Computed values

| crystal | symmetry | system | expt. | theory | average volume per atom [Å³/atom] |
|---|---|---|---|---|---|
| TaNb2VO10 | Pm, No. 6 | - | - | PBE+U | 13.8 |
| WMoTe4 | P-6m2 | - | - | rev-vdW-DF2 | 25.4 |
| K | Im-3m | - | volume = 71.77 Å³/atom (66 K, diffraction) | PET-MAD-S 1.6 (machine-learned potential) | 75.4 |
| Sn3GeO8 | C2/m | -4.5% uniaxial strain along [100] | - | rigid-ion Morse (force field) | 11.1 |
| CsO3Cl | R3m, No. 160 | - | volume = 19.67 Å³/atom (298 K, diffraction) | GGA-PBEsol | 19.5 |
| K2TaNbO6 | R3m | +4.5% biaxial strain in the (0001) plane | - | GGA-PBE | 14.2 |
| MgZnO2 | R-3m | +1% uniaxial strain along [11-20] | - | GGA-PBEsol | 9.6 |
| ZrSn3S8 | R-3m, No. 166 | - | - | PET-OMat-S (machine-learned potential) | 24.3 |
| ordered Sn0.5Ge0.5 | Imm2, No. 44 | biaxially strained by +0.5% in the (001) plane | - | GFN1-xTB (tight binding) | 28.3 |
| Hg3Ni3B4O12 | R3, No. 146 | - | - | PBE+U | 12.5 |
| Sr2CaO3 | P-3m1 | - | - | revPBE+D3 | 16.2 |
| FeB-type titanium monosilicide | - | under uniaxial strain of +0.8% in the [010] direction | - | r²SCAN | 14.8 |
| ordered Sn0.25Si0.25Ge0.5 | P-4m2, No. 115 | - | - | LDA | 24.1 |
| TiWRuCu | P4mm, No. 99 | - | - | RPBE | 14.8 |
| ordered Zr0.5Ti0.5NbSi2 | Pmm2, No. 25 | at 5 GPa | - | GGA-PBE | 15.6 |
| L10 TiGa | - | - | - | optB88-vdW | 15.8 |
| B1 lithium chloride | - | biaxially strained by +3% in the (110) plane | unstrained LiCl (Fm-3m): volume = 17.00 Å³/atom (diffraction) | GGA-PBEsol | 16.9 |
| Ga2CS | R3m, No. 160 | under uniaxial strain of -1% in the [0001] direction | - | MACE-MPA-0 (machine-learned potential) | 15.8 |
| TaMo7 | P2/m, No. 10 | - | - | EAM (force field) | 15.9 |
| ordered Mg0.5Zn0.5S0.5Se0.5 | P3m1, No. 156 | biaxially strained by +3% in the (0001) plane | - | PBEsol+U | 23.3 |
| InGaZnO4 | R3m | -1.5% uniaxial strain along [11-20] | - | PET-OMat-S (machine-learned potential) | 12.1 |
| TaNbVN3 | P-6m2 | P-6m2 order with 0% unlike pairs | - | PET-OMat-S (machine-learned potential) | 10.3 |
| TaSbO5 | Cmcm, No. 63 | - | - | GGA-PBE | 18.8 |
| La4B2N5 | C2/m, No. 12 | under uniaxial strain of +0.8% in the [100] direction | - | GGA-PBEsol | 14.6 |